Calculated properties

Task: estimate the HSE result for wurtzite GaN in P63mc (temperature: 300).
Answer: lattice thermal conductivity along c at 300 K by the Boltzmann equation in HSE06 232.70 W/(m K)
Experiment gives it a thermal conductivity of 2 W/(cm K) (single crystal, 1e+18 carriers per cm³, along c, 298 K, n-type, laser flash).

Task: estimate the HSE result for the sodium vanadium oxide Na$_5$VO$_5$ in #57 (temperature: 300).
Answer: lattice thermal conductivity along c at 300 K by the Boltzmann equation in HSE06 1.99 W/(m K)

Q: What does HSE give for the copper zinc aluminum selenide CuZn$_2$AlSe$_4$ in #82 (temperature: 300)?
A: The lattice thermal conductivity along c at 300 K by the Boltzmann equation in HSE06 is 7.52 W/(m K).

Q: What does HSE give for delta-strontium metasilicate (temperature: 300)?
A: The lattice thermal conductivity along c at 300 K by the Boltzmann equation in HSE06 is 2.00 W/(m K).

Task: estimate the HSE result for ZnO in F-43m (temperature: 300).
Answer: lattice thermal conductivity along c at 300 K by the Boltzmann equation in HSE06 59.70 W/(m K)
In experiments on ZnO (P63mc), the thermal conductivity is 54 W/(m K) (single crystal, along c, 300 K).

Task: estimate the HSE result for the bismuth scandium sulfide BiSc$_3$S$_6$ in #11 (temperature: 300).
Answer: lattice thermal conductivity along c at 300 K by the Boltzmann equation in HSE06 1.42 W/(m K)

Task: estimate the HSE result for ZnGaAsS in R3m (temperature: 300).
Answer: lattice thermal conductivity along c at 300 K by the Boltzmann equation in HSE06 19.43 W/(m K)

Task: estimate the HSE result for Ag2GaAlO4 in P-3m1 (temperature: 300).
Answer: lattice thermal conductivity along c at 300 K by the Boltzmann equation in HSE06 26.05 W/(m K)

Task: estimate the HSE06+D3 result for CuSbS$_2$ (copper antimony disulphide) in #62 (temperature: 300).
Answer: lattice thermal conductivity along c at 300 K by the Boltzmann equation in HSE06 2.62 W/(m K)
Experimentally, it has a thermal conductivity of 1.5 W/(m K) (300 K).

Task: estimate the HSE result for KBaPO4 in Pnma (temperature: 300).
Answer: lattice thermal conductivity along c at 300 K by the Boltzmann equation in HSE06 0.76 W/(m K)

Q: What does HSE give for chalcopyrite silver gallium diselenide in #122 (temperature: 300)?
A: The lattice thermal conductivity along c at 300 K by the Boltzmann equation in HSE06 is 1.17 W/(m K).
Experimentally, it has a thermal conductivity of 1 W/(m K) (single crystal, along c).

Q: What does HSE give for Nb$_3$Sb$_2$Te$_5$ in #217 (temperature: 300)?
A: The lattice thermal conductivity along c at 300 K by the Boltzmann equation in HSE06 is 11.71 W/(m K).